First-principles data

According to rev-vdW-DF2, FeNiSSe (Pmm2, no. 25) (biaxially strained by +2% in the (001) plane) has a density of states N(E) averaged over approximately EF ± 0.4 eV of 0.736 states/eV per atom, a maximum spin magnetic moment on a single atom of 2.040 μB, a strain energy of 4.456 meV atom⁻¹ and an average in-plane stress (tensile positive) of 2.120 GPa. At the r²SCAN level, ordered RbAg4Te1.5Se1.5 (Pmm2, no. 25) shows a density of states N(E) averaged over approximately EF ± 0.4 eV of 0.352 states/eV per atom. According to GGA-PBEsol, ordered TiNiGe0.5Si0.5 (P21/m, no. 11) (biaxially strained by -1% in the (010) plane) (remark: doubtful: the average over energy may be far from the value at the Fermi level itself, and can even change the other way) has a density of states N(E) averaged over approximately EF ± 0.4 eV of 0.543 states/eV per atom. At the GGA-PBE level, MoRe2O9 (P4/mmm) shows a density of states N(E) averaged over approximately EF ± 0.4 eV of 0.173 states/eV per atom. At the GGA-PBEsol level, CsW3O9 (P6/mmm, no. 191) (pressure: 5 GPa) shows a density of states N(E) averaged over approximately EF ± 0.4 eV of 0.117 states/eV per atom. At the r2SCAN+SOC level, HfW5N6 (P-31m, no. 162) shows a density of states N(E) averaged over approximately EF ± 0.4 eV of 0.415 states/eV per atom. According to BLYP, antiperovskite Mn3GaC (Pm-3m, no. 221) (spins antiparallel between neighbouring (111) planes) has a density of states N(E) averaged over approximately EF ± 0.4 eV of 0.854 states/eV per atom and a maximum spin magnetic moment on a single atom of 1.503 μB. Experimentally, Mn3GaC (Pm-3m) has an ordered moment of 1.8 μB (for Mn, neutron diffraction). According to r2SCAN+rVV10, GaB5N3Sb3 (P3m1, no. 156) (pressure: 4.5 GPa) has a density of states N(E) averaged over approximately EF ± 0.4 eV of 0.207 states/eV per atom. At the GGA-PBE level, Pd2As (Cmc21, no. 36) shows a density of states N(E) averaged over approximately EF ± 0.4 eV of 0.383 states/eV per atom. According to r2SCAN+rVV10, ordered WTaS1.5Se2.5 (P3m1, no. 156) has a density of states N(E) averaged over approximately EF ± 0.4 eV of 0.333 states/eV per atom. According to GGA-PBE, V2O5 (Pmma, no. 51) (using the Ta2O5 cell parameters) has a density of states N(E) averaged over approximately EF ± 0.4 eV of 0.242 states/eV per atom. According to GGA-PBE, La3TiAl2O9 (P4/mmm, no. 123) has a density of states N(E) averaged over approximately EF ± 0.4 eV of 0.160 states/eV per atom, a spin polarization ratio near the Fermi energy of 36.79 % and a maximum spin magnetic moment on a single atom of 0.600 μB. According to LDA, AlB2N3 (P3m1, no. 156) (remark: doubtful: the average over energy may be far from the value at the Fermi level itself, and can even change the other way) has a density of states N(E) averaged over approximately EF ± 0.4 eV of 0.190 states/eV per atom. According to WC, MnFe2Pd4Pt5 (Pmm2, no. 25) has a density of states N(E) averaged over approximately EF ± 0.4 eV of 0.881 states/eV per atom, a spin polarization ratio near the Fermi energy of -19.48 % and a maximum spin magnetic moment on a single atom of 3.743 μB. At the GGA-PBE level, Ti8Si5Ge3 (Cm) shows a density of states N(E) averaged over approximately EF ± 0.4 eV of 0.592 states/eV per atom. According to r²SCAN, W2Ti2C3Si (P-3m1, no. 164) (under +3.6% shear between [11-20] and [1-100]) has a density of states N(E) averaged over approximately EF ± 0.4 eV of 0.380 states/eV per atom, a strain energy of 5.890 meV atom⁻¹ and a shear stress component of 4.633 GPa. At the r2SCAN+SOC level, NbSi5C6 (P3m1, no. 156) shows a density of states N(E) averaged over approximately EF ± 0.4 eV of 0.181 states/eV per atom. According to GGA-PBEsol, Ru2Ir5Co5 (P3m1, no. 156) (biaxially strained by +2% in the (10-10) plane) has a density of states N(E) averaged over approximately EF ± 0.4 eV of 1.212 states/eV per atom, a spin polarization ratio near the Fermi energy of -2.72 %, a maximum spin magnetic moment on a single atom of 1.739 μB, a strain energy of 17.36 meV atom⁻¹ and an average in-plane stress (tensile positive) of 10.44 GPa. At the LAK level, Nb2TiTaO8 (Pmmm, no. 47) shows a density of states N(E) averaged over approximately EF ± 0.4 eV of 0.460 states/eV per atom. According to optB88-vdW, TaPI (P-6m2) (+4.5% shear strain between [11-20] and [1-100]) has a density of states N(E) averaged over approximately EF ± 0.4 eV of 0.574 states/eV per atom. According to r²SCAN, TaVSn2S6TeSe (P3m1, no. 156) (biaxially strained by +1.6% in the (0001) plane) has a density of states N(E) averaged over approximately EF ± 0.4 eV of 0.329 states/eV per atom, a spin polarization ratio near the Fermi energy of 40.64 % and a maximum spin magnetic moment on a single atom of 1.444 μB. According to GGA-PBEsol, VN (I4/mmm, no. 139) has a density of states N(E) averaged over approximately EF ± 0.4 eV of 0.836 states/eV per atom and a maximum spin magnetic moment on a single atom of 0.000 μB. According to GGA-PBEsol, Ta4HfNbC2N4 (P3m1) has a density of states N(E) averaged over approximately EF ± 0.4 eV of 0.460 states/eV per atom. At the LDA level, ReMoN2O2 (Pc, no. 7) (pressure: 4 GPa) shows a density of states N(E) averaged over approximately EF ± 0.4 eV of 0.311 states/eV per atom.